Calculated properties

Crystal  Space group  System  Theory  Remark  Result  measured
MgZn4O5  R-3m  -0.5% biaxial strain in the (0001) plane  MACE-MPA-0 (machine-learned potential)  -  volume 10.0 Å³/atom  -
Pt4InGa  P-6m2  -  MACE-MPA-0 (machine-learned potential)  -  volume 16.3 Å³/atom  -
Ga₄TeSe₂S  R3m  -1.5% uniaxial strain parallel to [112̄0]  PBE+D3(BJ)  doubtful: the gap is so narrow that the bands may be inverted  mean electron mass 0.12 m_e  -
AsF₅  I4/m  biaxially strained by +0.5% in the (001) plane  LDA  -  volume 11.6 Å³/atom  unstrained AsF5 (P63/mmc): volume = 15.42 Å³/atom (diffraction)
BaPb  Cmcm  -1.6% biaxial strain in the (001) plane  PBEsol  -  computed band gap 0.00 eV  -
TaMo3S8  P-6m2  +3% biaxial strain in the (0001) plane  PBE+D3(BJ)  -  lattice constant a 3.284 Å; lattice constant c 23.84 Å; density 5.410 g/cm³; mean distance to the nearest neighbour 2.439 Å; shortest distance from Mo to its first shell of neighbours 2.430 Å; longest distance from Mo to its first shell of neighbours 2.431 Å  -
ZnCdMg₂O₄  Pm  -  r2SCAN  -  mean electron mass 0.29 m_e  -
CuAgCeGe₂  I4̄m2  biaxially strained by +0.5% in the (001) plane  PBE  -  volume 19.4 Å³/atom  -
SnTi₂Ba₃O₉  Cmmm  under an applied pressure of 10 GPa  PBEsol+U  doubtful  mean electron mass 1.30 m_e  -
FeNi  P4mm  -1.5% biaxial strain in (001), no Poisson relaxation  PBEsol  -  density of states within about 0.2 eV of the Fermi level 0.738 states/eV per atom; spin polarisation near the Fermi level -40.59 %; largest spin moment on one atom 2.631 μB  unstrained FeNi (alloy, Fm-3m): ordered moment = 2.6 μB (for Fe, neutron diffuse scattering)
FePI  Pmn21  +2% uniaxial strain along [010], other dimensions held  PBE  -  computed band gap 0.29 eV  -
VTiBa₂O₆  P4/mmm  +3% [001] uniaxial strain, lateral dimensions fixed  r2SCAN  -  computed band gap 0.00 eV  -